YScInN3 (Imm2), +3.6% shear strain between [001] and [100]
functional: r2SCAN+rVV10
computed lowest direct bandgap: 1.986 eV

Janus SnSSe (P3m1, trigonal), +3.6% axial strain along [11-20] at fixed cross-section
functional: PBEsol+D3
computed lowest direct bandgap: 0.578 eV

LaInO3 (R-3c)
functional: r2SCANh
computed lowest direct bandgap: 4.497 eV

In3GaO6 (R3), +1.2% biaxial strain in the (0001) plane
functional: HSEsol
computed lowest direct bandgap: 2.582 eV

Cd3S2Se (Cm, monoclinic)
functional: TPSS
computed lowest direct bandgap: 1.136 eV

SnTi2O6 (C222, orthorhombic), keeping the GeTi2O6 lattice
functional: PBE0
computed lowest direct bandgap: 6.136 eV

TiSi2N4 (Cc)
functional: PBE
computed lowest direct bandgap: 1.812 eV

zinc-blende gallium phosphide
functional: GW (G0W0 from PBE)
computed lowest direct bandgap: 3.018 eV
measured: smallest direct gap 2.78 eV (298 K, at zone centre)

Bi3InS3Se3 (R3m, rhombohedral), under biaxial strain of -2% in the (001) plane
functional: r2SCAN+D4
computed lowest direct bandgap: 0.916 eV

Cd4Zn2SSe5 (P3m1, trigonal), under biaxial strain of -0.5% in the (0001) plane
functional: r2SCAN
computed lowest direct bandgap: 1.143 eV

Hf3SnO8 (I-42m, tetragonal)
functional: rVV10+U
computed lowest direct bandgap: 3.540 eV

Hg2Zn2S3Se (Pm)
functional: RPBE
computed lowest direct bandgap: 0.414 eV

GaBNP (P-6m2, hexagonal)
functional: r2SCAN+D3(BJ)
computed lowest direct bandgap: 1.060 eV

PbAs2O6 (P-31m, trigonal)
functional: PBEsol
computed lowest direct bandgap: 2.595 eV

GaAlAs2 (Cm, monoclinic), +0.75% [100] uniaxial strain
functional: PBEsol
computed lowest direct bandgap: 1.007 eV

Sc3In2AlN6 (P3m1, trigonal), under biaxial strain of +1.5% in the (0001) plane
functional: GW (G0W0 from PBE)
computed lowest direct bandgap: 2.417 eV

HfMoO5 (Pm, monoclinic), under biaxial strain of +1.5% in the (001) plane
functional: HSE06@PBE
computed lowest direct bandgap: 2.353 eV

HAlO2 (Pa-3)
functional: LDA
computed lowest direct bandgap: 5.464 eV

Pb2MgMoO6 (I4/m, tetragonal), under biaxial strain of -2% in the (001) plane
functional: GLLB-SC
computed lowest direct bandgap: 3.092 eV

Ga2SeS, sheet
functional: HSE06@PBE
computed lowest direct bandgap: 3.531 eV

WAl2B2 (Imm2, orthorhombic)
functional: HSE06
remark: doubtful: the k-points may have missed a band edge, or a crossing of bands
computed lowest direct bandgap: 0.510 eV

Bi2O2Se (I4/mmm), +1.5% uniaxial strain along [001]
functional: r2SCAN+D4
computed lowest direct bandgap: 1.693 eV

zinc-blende gallium arsenide (F-43m, cubic)
functional: PBE+D2
computed lowest direct bandgap: 0.626 eV
measured: band gap 1.43 eV (bulk)

Pb3S2Se (I4/mmm, tetragonal), under biaxial strain of +2.4% in the (001) plane
functional: HSE06@PBE
computed lowest direct bandgap: 0.899 eV

CdHgSeTe (R3m), at 1 GPa
functional: HSE06+D3(BJ)
computed lowest direct bandgap: 0.347 eV

Mg4GeSiO8 (F-43m, cubic)
functional: PBE0+D3(BJ)-ATM
computed lowest direct bandgap: 6.691 eV

InGa2Al3N6 (P3m1), -1% uniaxial strain along [0001]
functional: HSE06@PBE
computed lowest direct bandgap: 2.421 eV

TaNb3N4 (Pmm2, orthorhombic), -3% [010] uniaxial strain
functional: SCAN
computed lowest direct bandgap: 0.669 eV

CsLu2CAs (P4mm, tetragonal)
functional: HSE06@PBE
computed lowest direct bandgap: 1.664 eV

SnBiSbTe4, free-standing 2D crystal, -1.5% in-plane biaxial strain
functional: HSE06@PBE
computed lowest direct bandgap: 1.065 eV

Zn8S5Se3 (P3m1, trigonal), +3% biaxial strain in (0001), no Poisson relaxation
functional: PBEsol
computed lowest direct bandgap: 1.237 eV

WSSe (P-6m2, hexagonal)
functional: PBE0@PBE
computed lowest direct bandgap: 2.163 eV
measured: WSSe (alloy, P63/mmc): optical gap 1.77 eV (1 layer, micro-photoluminescence peak)